First-principles data

crystal	symmetry	case	method	remark	result	experimental value
t-zirconium oxide	-	-	LDA	doubtful: it includes the strain energy of another functional's geometry	energy relative to the Pca21 phase 3.78 meV atom⁻¹	-
NiAs-type molybdenum mononitride	-	-	LDA	-	density of states within about 0.2 eV of the Fermi energy 0.768 states/eV per atom; isotropic shear modulus μ (Hill approximation) 139.0 GPa; elastic stiffness coefficient c12 278.5 GPa; elastic stiffness coefficient c44 102.3 GPa; isotropic aggregate V_S 3.850 km s⁻¹; Debye temperature Θ_D from the average sound velocity 602.7 K	MoN (P63mc): shear modulus = 190 GPa (ultrasonic sound velocities)
cubic perovskite MoCaO3	Pm-3m	at 3 GPa	r2SCAN	-	density of states within about 0.2 eV of the Fermi energy 0.344 states/eV per atom	-
GaIn2AsSb2	P3m1	at 6 GPa	PET-OMat-S+D3(BJ) (machine-learned potential)	without LO-TO splitting	highest Γ-point phonon frequency 239 1/cm	-